Compound	Space group	System	Theory	Remark	Result	observed
ordered K2Se0.5Te0.5 (11-20)	R-3m, rhombohedral	11.1 Å thick film	PBEsol	-	VBM depth below vacuum 3.8 eV	-
Si2CGe	Pmn2_1, orthorhombic	-	GFN1-xTB (tight binding)	-	mean atomic volume 17 Å3/atom	-
Si-I	-	neutral V_Si defect, 32-atom cell, chemical potentials of the pure elements	modified Tersoff (force field)	-	formation enthalpy 2.8 eV	Si (Fd-3m): vacancy formation energy 3.6 eV (error 0.2 eV)
ordered SnS0.5Se0.5	Pmn2_1, orthorhombic	-	PBE	-	unit-cell edge length a 4.103 angstrom; cell length b 11.58 angstrom; cell length c 4.525 angstrom; density 5.384 g/cm3; average nearest-neighbour interatomic distance 2.717 angstrom; shortest interatomic contact 2.644 angstrom	-
2H-GaAs (11-20)	-	6.0 Å thick film	PBEsol	-	computed lowest direct band-gap energy E_dir 1.294 eV	bulk GaAs (zincblende, F-43m): band gap 1.42 eV (300 K, spectroscopic ellipsometry)
α-MgCl2	R-3m	sheet, 4 layers	HSE06@PBE	-	computed band-gap energy 7.1 eV	bulk MgCl2 (R-3m): band gap 9.2 eV
BaTiS3	Pm, monoclinic	neutral V_S defect (5-fold site), 30-atom cell, chemical potentials of the pure elements	SevenNet-l3i5+D3(BJ) (machine-learned potential)	doubtful	formation enthalpy 0.8 eV	-
LuSc3Os8	P3m1	-	PBEsol	-	mean atomic volume 16 Å3/atom	-
rhombohedral LaGaO3	R-3c, rhombohedral	-	PBE0	-	computed band-gap energy 5.8 eV	LaGaO3 (Pnma): band gap 4.4 eV
pyrite IrS2	-	Ru_Ir defect, 1/8 substitution	PBEsol	doubtful	electronic DOS in a window of about ±0.4 eV centered on the Fermi energy 0.628 states/eV per atom	-
Y3Pd4	R-3, rhombohedral	neutral Y_Pd defect (site 2 of 3), palladium-rich, 28 atoms/cell	AM05	doubtful: it includes the strain energy of another functional's geometry	formation enthalpy 3.0 eV	-
GaB3Sb4	P-43m, cubic	-	PBEsol	-	ΔHf 0.4 eV per atom	-
Nb2WMo2 (001)	C2/m, monoclinic	8.2 Å thick film	PET-MAD-S 1.6 (machine-learned potential)	-	surface formation energy 3.2 J/m²	-
α-Bi2Se3	-	2D form, 1-layer-thick film	PBE+D3(BJ)	-	computed lowest direct band-gap energy E_dir 1.284 eV	Bi2Se3 (tetradymite-type layered, R-3m): optical gap 0.82 eV (few layers, film, 2 layers, optical absorption)
B20 CoGe (001)	-	7.0 Å thick film	PBEsol	doubtful: it includes the strain energy of another functional's geometry	surface formation energy 1.6 J/m²	-
1T-TiS2	P-3m1	Sc substituting for Ti, under +3% of biaxial strain in the (0001) plane, 16.7% Sc	LDA	-	electronic DOS in a window of about ±0.4 eV centered on the Fermi energy 0.235 states/eV per atom	-
ordered Ge0.5Si0.5O2 (110)	I4_1md, tetragonal	6.5 Å thick film	PBE0@PBE	-	computed band-gap energy 5.6 eV	-
NbW2Mo (010)	Cmm2, orthorhombic	4.5 Å thick film	revPBE	doubtful: it includes the strain energy of another functional's geometry	surface formation energy 2.8 J/m²	-
ordered Ga0.5Al0.5As	-	(11-20) slab, approx. thickness: 10 Å, orientation: {110} (parent cubic basis)	PBE	-	E_vac − E_CBM 4.3 eV	-
Cu2AlInSe4	I-4, tetragonal	-	PET-OMAD-S (machine-learned potential)	-	mean atomic volume 23 Å3/atom	-
anti-NiAs-type NbN (11-20)	-	9.0 Å thick film	PBE	-	electronic DOS in a window of about ±0.2 eV centered on the Fermi energy 0.412 states/eV per atom	-
SrZnPF	P4/nmm, tetragonal	-	PET-OMat-S (machine-learned potential)	-	mean atomic volume 19 Å3/atom	volume 18.31 Å³/atom (diffraction)
TaSiC2	R3m	-	PBEsol	-	unit-cell edge length a 3.191 angstrom; cell length c 16.57 angstrom; density 7.945 g/cm3; average nearest-neighbour interatomic distance 1.957 angstrom; shortest interatomic contact 1.918 angstrom	-
CaCuP	P63/mmc	(11-20) surface, 8.0 Å film	PBEsol	-	E_vac − E_CBM 2.9 eV	-
R8 Ge	R-3	neutral C interstitial, 32-atom cell	rev-vdW-DF2	-	electronic DOS in a window of about ±0.4 eV centered on the Fermi energy 0.206 states/eV per atom	-
CaF2	Pmc2_1, orthorhombic	-	PBE	-	ΔHf -3.7 eV per atom	CaF2 (fluorite, Fm-3m): formation enthalpy -1228 kJ/mol (298.15 K)
PdNiGe2	Pmn2_1, orthorhombic	-	PBE	-	ΔHf -0.3 eV per atom	-
ordered Sn0.5Si0.5C	P-4m2, tetragonal	neutral V_Si defect, 32-atom cell, chemical potentials of the pure elements	MACE-MPA-0 (machine-learned potential)	-	formation enthalpy 4.7 eV	-
rutile MgF2	P42/mnm	(101) surface, 10.3 Å film	PBEsol	-	VBM depth below vacuum 8.4 eV	-
ordered Sn0.25Ge0.125Si0.625	Pm, monoclinic	neutral Si_i defect, 32-atom cell, chemical potentials of the pure elements	r2SCAN	doubtful: it includes the strain energy of another functional's geometry	formation enthalpy 3.1 eV	-
IrPt	P4/mmm, tetragonal	-	r2SCAN	doubtful: it includes the strain energy of another functional's geometry	alloy formation energy referenced to the Fm-3m phases of platinum and iridium 117.3 meV per atom	-
Ga4P2AsSb	P3m1	Se substituting for Sb, 1 in 4	LDA	doubtful: it includes the strain energy of another functional's geometry	ΔE_sub -0.5 eV	-